When Cd2HgSSe2 in P3m1 is calculated with r2SCAN+SOC, the ΔH<sub>f</sub> is -0.61 eV atom⁻¹.
We ran mBEEF on tetragonal PdPtFeNb in I-4m2, no. 119 and found that its ΔH<sub>f</sub> is -0.43 eV atom⁻¹.
We ran DFT-HSE06 on marcasite-type ruthenium diantimonide in Pnnm, no. 58 and found that its ΔH<sub>f</sub> is -0.44 eV atom⁻¹. In experiments on it, the formation enthalpy is -50.4 kJ/mol (give or take 0.016, by direct synthesis calorimetry).
We ran AM05 on Mg5Sc3 in I4/mmm (remark: doubtful: it includes the strain energy of another functional's geometry) and found that its ΔH<sub>f</sub> is -0.03 eV atom⁻¹.
We ran rSCAN on tetragonal HfZnCu<sub>2</sub>S<sub>4</sub> in I-42m, no. 121 (remark: doubtful: it includes the strain energy of another functional's geometry) and found that its ΔH<sub>f</sub> is -0.96 eV atom⁻¹.
When MgZrPdAg in F-43m is calculated with DFT-PBEsol, the ΔH<sub>f</sub> is -0.41 eV atom⁻¹.
When SrAgI6 in P-1 is calculated with SOGGA, the ΔH<sub>f</sub> is -0.86 eV atom⁻¹.
When orthorhombic sodium nitrite in Imm2, no. 44 is calculated with DFT-HSE06, the ΔH<sub>f</sub> is -0.88 eV atom⁻¹. Experiment gives it a formation enthalpy of -358.65 kJ/mol (298 K).
When SrLaAuGa in F-43m is calculated with PET-OMat-S (machine-learned potential), the ΔH<sub>f</sub> is -0.61 eV atom⁻¹.
We ran DFT-PBEsol on 2H-copper gallium oxide and found that its ΔH<sub>f</sub> is -1.41 eV atom⁻¹.
We ran PET-MAD-S 1.6 (machine-learned potential) on MgAgP in P4/nmm and found that its ΔH<sub>f</sub> is -0.35 eV atom⁻¹.
We ran DFT-HSE06 on tetragonal Ir<sub>2</sub>VNb in P4/mmm, no. 123 (remark: doubtful: it includes the strain energy of another functional's geometry) and found that its ΔH<sub>f</sub> is -0.64 eV atom⁻¹.
We ran DFT-r2SCAN on cubic Mn<sub>2</sub>W in Fd-3m, no. 227 and found that its ΔH<sub>f</sub> is 0.22 eV atom⁻¹.
We ran DFT-PBEsol on trigonal KNa<sub>2</sub>At<sub>3</sub> in P-3m1, no. 164 and found that its ΔH<sub>f</sub> is -1.28 eV atom⁻¹.
When monoclinic ordered In<sub>0.25</sub>Ga<sub>0.5</sub>Al<sub>0.25</sub>P<sub>0.5</sub>As<sub>0.5</sub> in Cm, no. 8 is calculated with SevenNet-0 (machine-learned potential), the ΔH<sub>f</sub> is -0.39 eV atom⁻¹.
When trigonal Sn<sub>4</sub>Ge<sub>7</sub>Pb in P3m1, no. 156 is calculated with vdW-DF-cx (remark: doubtful: it includes the strain energy of another functional's geometry), the ΔH<sub>f</sub> is 0.14 eV atom⁻¹.
When rhombohedral CGe<sub>2</sub>Si<sub>7</sub> in R3m, no. 160 is calculated with AM05 (remark: doubtful: it includes the strain energy of another functional's geometry), the ΔH<sub>f</sub> is 0.26 eV atom⁻¹.
We ran rVV10 on monoclinic InSbSe<sub>4</sub> in C2/m, no. 12 (remark: doubtful: it includes the strain energy of another functional's geometry) and found that its ΔH<sub>f</sub> is -0.18 eV atom⁻¹.
We ran PBEsol+D4 on Rb6OTe2 in P-3m1 and found that its ΔH<sub>f</sub> is -1.00 eV atom⁻¹.
We ran DFT-HSE06 on cubic ordered VCoSi<sub>0.75</sub>Ge<sub>0.25</sub> in P-43m, no. 215 and found that its ΔH<sub>f</sub> is -0.40 eV atom⁻¹.
We ran DFT-r2SCAN on TaCr2N in Cmmm and found that its ΔH<sub>f</sub> is -0.32 eV atom⁻¹.
When orthorhombic AuPtNb<sub>2</sub> in Cmmm, no. 65 is calculated with revTPSS (remark: doubtful: it includes the strain energy of another functional's geometry), the ΔH<sub>f</sub> is -0.36 eV atom⁻¹.
When Ga4Al2AsP5 in Cm is calculated with optPBE-vdW, the ΔH<sub>f</sub> is -0.49 eV atom⁻¹.
When tetragonal ZnAuCa<sub>4</sub> in P4/mmm, no. 123 is calculated with PET-OMat-S (machine-learned potential), the ΔH<sub>f</sub> is -0.38 eV atom⁻¹.
When monoclinic In<sub>3</sub>Sc<sub>2</sub>YSe<sub>6</sub> in C2/m, no. 12 is calculated with DFT-PBEsol, the ΔH<sub>f</sub> is -1.22 eV atom⁻¹.
When SrRh2Sb2 in P3221 is calculated with PET-MAD-S 1.6 (machine-learned potential), the ΔH<sub>f</sub> is -0.67 eV atom⁻¹.
When trigonal BeBaPH in P3m1, no. 156 is calculated with DFT (LDA) (remark: doubtful: it includes the strain energy of another functional's geometry), the ΔH<sub>f</sub> is -0.76 eV atom⁻¹.
When tetragonal HfBaN<sub>2</sub> in I-42d, no. 122 is calculated with DFT (LDA) (remark: doubtful: it includes the strain energy of another functional's geometry), the ΔH<sub>f</sub> is -1.57 eV atom⁻¹.
When triclinic ordered RbGaBr<sub>2.5</sub>Cl<sub>0.5</sub> in P1, no. 1 is calculated with r2SCAN+D3(BJ)-ATM (remark: doubtful: it includes the strain energy of another functional's geometry), the ΔH<sub>f</sub> is -1.60 eV atom⁻¹.
When cubic Sn<sub>4</sub>ZrY in F-43m, no. 216 is calculated with DFT-HSE06, the ΔH<sub>f</sub> is 0.06 eV atom⁻¹.
We ran PET-OMAD-S (machine-learned potential) on Al4PSb3 in R3m and found that its ΔH<sub>f</sub> is -0.17 eV atom⁻¹.
When κ-Co3AlC in Pm-3m is calculated with RPA@PBEsol (remark: doubtful: it includes the strain energy of another functional's geometry), the ΔH<sub>f</sub> is -0.11 eV atom⁻¹.